DFT results

[r2SCAN+U] Na2FeAlMo2O10 [P-6m2]: volume = 13.2 Å³ per atom
[r2SCAN] Mg4HfN4 [C2/m, No. 12]: calculated band gap = 1.43 eV
[r2SCAN] GdV [C2/c, No. 15] (remark: the magnetic order is undecided): net moment = 3.18 μB per atom
[r2SCAN+rVV10] GeV2S5 [P2_1/m, No. 11] (remark: the magnetic order is undecided): largest atomic moment = 1.69 μB, magnetisation = 0.00 T, lead of parallel spins over the best other order = 0.0 meV per magnetic atom
[r2SCAN] Mn2VO5 [C2/c, No. 15]: density = 4.11 g/cm³, energy above competing phases = 29 meV/atom, cohesive energy = 5.45 eV/atom
[r2SCAN] (221) HfRu3 surface [Pm-3m, No. 221]: surface energy = 2.26 J/m²
[r2SCAN+U] Tl2NiGeO5 [P-1, No. 2]: density = 7.99 g/cm³, energy above competing phases = 55 meV/atom
[r2SCAN] Zr6Si [P4/nbm]: density = 6.26 g/cm³, energy above competing phases = 90 meV/atom, cohesive energy = 5.81 eV/atom, states at Fermi level = 1.12 per eV per atom
[r2SCAN+U] Cu3Fe2O6 [Im-3m, No. 229]: density = 4.85 g/cm³, energy above competing phases = 115 meV/atom
[HSE06] SrTe [I-43m]: calculated least direct gap = 1.54 eV [expt.: SrTe (Fm-3m): smallest direct gap 3.6 eV (optical spectroscopy)]
[r2SCAN+U] BaNi2HfO6 [Pmna, No. 53]: volume = 12.3 Å³ per atom
[r2SCAN] WBe2C2 [P-3m1, No. 164]: bulk modulus = 282 GPa
[r2SCAN] (111) V6InGa surface [Pm-3, No. 200]: surface energy = 2.17 J/m²
[a photovoltaic cell's simulation (drift-diffusion from r2SCAN+rVV10 and HSE06, with an input set by hand)] TeS2 [P2_12_12, No. 18], light: 520, lifetime: 1, gap: HSE06, bands: semilocal, shift: 0.22 (remark: with an input set by hand): cell efficiency under the laser at 520 nm = 43.6 %, open-circuit voltage under the laser at 520 nm = 1.40 V, short-circuit current per watt under the laser at 520 nm = 371 mA/W, fill factor under the laser at 520 nm = 84 %
[SCAN] Cs9(CN)2I7 [C2/m, No. 12]: density = 4.26 g/cm³
[PBEsol+DMFT at 600 K with a fixed double counting] NiFe2Se3 [P-1]: magnetic ions' share of the states at the poorer edge of the gap by DMFT, taken as 0 if there is no gap or a wide band sets it = 0.00 %